Simulation summary

At the SevenNet-l3i5+D3(BJ) (machine-learned potential) level, GaAuSeTe [I2₁2₁2₁] (remark: without LO-TO splitting) shows a highest phonon wavenumber at q = 0 (without LO–TO splitting) of 193 cm^-1.

According to PBE+U, EuCo4C4 [P42/nmc] has a V/N of 9 Å³ per atom.

According to HSE06, Hf3S5Se [P3m1] has a calculated lowest direct band-gap energy E_dir of 2.162 eV. When Hf3S5Se (alloy, P-3m1) is measured, the band gap is 1.73 eV (300 K, optical absorption edge).

At the PBEsol level, Al₃ScN₄ [Cm] shows a V/N of 11 Å³ per atom.

At the PBEsol level, α-Cs₃Sb₂Cl₉ [P321] shows an a-axis lattice constant of 7.524 Å, a cell length c of 9.219 Å, a ρ of 3.531 g/cm3, an average nearest-neighbour interatomic distance of 2.819 Å, a shortest center-to-vertex distance in the Cl coordination polyhedron of 2.507 Å and a longest Cl–X distance (X = first-shell neighbor) of 2.768 Å. In the lab, it shows a = 7.633, c = 9.345 Å (diffraction).

At the LDA level, Fe₂YB₂ [I4/mmm] (-3% biaxial strain in the (100) plane) shows a net spin moment of 0.3 Bohr magnetons per atom.

At the PBEsol level, Al₃GaEu [I4̄m2] (remark: doubtful) shows a density of states N(E) averaged over approximately EF ± 0.2 eV of 0.365 states/eV per atom and a spin polarization ratio near the Fermi energy of 33.84 %.

At the PET-OMAD-S (machine-learned potential) level, Hg₃Mg₅S₄Se₄ [R3m] (+1.5% biaxial strain in the (0001) plane) shows a V/N of 26 Å³ per atom.

At the MACE-MPA-0 (machine-learned potential) level, BiCuCs₂Cl₆ [P4/mmm] (remark: without LO-TO splitting) shows a highest phonon wavenumber at q = 0 (without LO–TO splitting) of 206 cm^-1.

At the PBEsol level, Hf₂SnBaO₆ [P4/mmm] shows a calculated lowest direct band-gap energy E_dir of 3.110 eV.

According to PET-OMAD-S (machine-learned potential), cubic SrTiO3 [Pm-3m] (-3% uniaxial strain along [001], other dimensions held) has a strain energy Es of 12.19 meV/atom and a uniaxial stress (+ tensile, − compressive) of -11.66 GPa.

At the r2SCAN level, AlIn₂Sb₃ [Imm2] shows a calculated band gap of 0.6 eV.

According to AM05, TiAl₂PbO₆ [I4̄2m] (at 15 GPa) has a calculated band gap of 0.7 eV.

At the PBEsol level, NbTaK₂O₆ [Pm] shows a shortest center-to-vertex distance in the K coordination polyhedron of 2.760 Å and a longest K–X distance (X = first-shell neighbor) of 2.896 Å.

At the SevenNet-0+D3(BJ) (machine-learned potential) level, AlGaAsSb [Pmm2] (-3% biaxial strain in the (001) plane, other dimensions held) (remark: without LO-TO splitting) shows a highest phonon wavenumber at q = 0 (without LO–TO splitting) of 335 cm^-1.

At the GFN1-xTB (tight binding) level, ZrSi₇C₈ [P3m1] (remark: without LO-TO splitting) shows a highest phonon wavenumber at q = 0 (without LO–TO splitting) of 837 cm^-1.

At the LDA level, alpha-SnO [P4/nmm] shows a lowest optical-branch frequency at the BZ center (negative for an imaginary mode) of 115.6 cm^-1.

At the HSE06+D3(BJ) level, AlGa₂P₂Sb [Imm2] shows a calculated lowest direct band-gap energy E_dir of 1.464 eV.

According to r²SCAN+rVV10, MnPS₃ [C2/m] (+0.75% uniaxial strain along [010]) has a calculated band gap of 1.9 eV. Measurements on unstrained MnPS3 (layered MPS3 structure, C2/m) find a band gap of 2.94 eV (5 K, optical).

At the r²SCAN+rVV10 level, Bi₂Mg₂Ba [P3̄m1] shows a V/N of 34 Å³ per atom. Experiment gives it a volume of 33.63 Å³/atom (diffraction).

According to SevenNet-0 (machine-learned potential), Ga₄Sb₃P [P4̄3m] has a HV (empirical estimate) of 2.415 GPa, a polycrystalline longitudinal sound velocity of 3.604 km/s, a vt (polycrystal) of 1.769 km/s and a θD^el of 196.1 K.

According to LDA, alpha-PbO [P4/nmm] (+2.25% biaxial strain in the (001) plane, other dimensions held) (remark: without LO-TO splitting) has a highest phonon wavenumber at q = 0 (without LO–TO splitting) of 381 cm^-1.

According to WC, L12 Fe3Pt [Pm-3m] (-1.2% biaxial strain in the (001) plane) has a density of states N(E) averaged over approximately EF ± 0.2 eV of 1.090 states/eV per atom, an average band velocity magnitude at EF of 3.234 10⁵ m/s, a spin polarization ratio near the Fermi energy of -49.83 % and a highest spin magnetic moment among all atomic sites of 2.697 Bohr magnetons. When unstrained Fe3Pt (Pm-3m) is measured, the ordered moment is 2.7 μB (for Fe).

According to LDA, rocksalt CrN [Fm3̄m] (remark: not the ground state) has a density of states N(E) averaged over approximately EF ± 0.2 eV of 1.099 states/eV per atom, an average band velocity magnitude at EF of 2.626 10⁵ m/s, a spin polarization ratio near the Fermi energy of 55.80 % and a highest spin magnetic moment among all atomic sites of 1.891 Bohr magnetons. When it is measured, the ordered moment is 2.4 μB (for Cr, in the orthorhombic phase below the Néel point, by neutron diffraction).